Simulation summary

Task: estimate the DFT (r2SCAN) result for HfZrTi2Cu4Si8 (I4mm).
Answer: a-axis lattice constant 5.127 Å, c lattice constant 17.55 Å, calculated density 6.076 g/cc, average distance from each atom to its closest neighbor 2.504 Å, shortest Ti–neighbor distance in the first coordination shell 2.644 Å and longest Ti–neighbour distance in the first coordination sphere 2.874 Å

Task: estimate the GFN1-xTB (tight binding) result for Ag2ZnCl4 (Aem2).
Answer: effective mass of electrons 0.91 m_0

Q: What does PET-OMAD-S+D3(BJ) (machine-learned potential) give for Nb3TeI7 (P3m1)?
A: The volume is 29 Å^3/atom.

Task: estimate the hybrid DFT (HSE06) result for MgZn3STe3 (Amm2) (-2% uniaxial strain along [100]).
Answer: volume 27 Å^3/atom

Q: What does PBEsol+SOC give for Ti5Ga (Cmmm)?
A: The DOS near EF (about ±0.2 eV) is 1.251 states/eV per atom.

Q: What does hybrid DFT (HSE06) give for HgCd5Se3Te3 (Pm)?
A: The mean bond length between the Hg site and its 4 nearest neighbours is 2.752 Å.

Task: estimate the hybrid DFT (HSE06) result for Sc2Cu4SiGeC2 (Amm2).
Answer: DOS near EF (about ±0.2 eV) 0.337 states/eV per atom

Q: What does optB86b-vdW give for NiGe (C2/m)?
A: The DOS near EF (about ±0.2 eV) is 0.404 states/eV per atom.

Q: What does mBEEF give for Hf6ZnBi2 (P-62m)?
A: The volume is 21 Å^3/atom.

Q: What does DFT (r2SCAN) give for Hf3Ni4Si4 (Immm)?
A: The formation enthalpy is -0.9 eV per atom.

Task: estimate the rVV10 result for SmS2 (Pbcm).
Answer: magnetic moment 1.6 Bohr magnetons per atom

Task: estimate the r2SCAN-L result for B2 TiPd (Pm-3m) (at 7.5 GPa).
Answer: volume 15 Å^3/atom
Experiment gives TiPd (Pm-3m) at ambient pressure a volume of 16.08 Å³/atom (diffraction).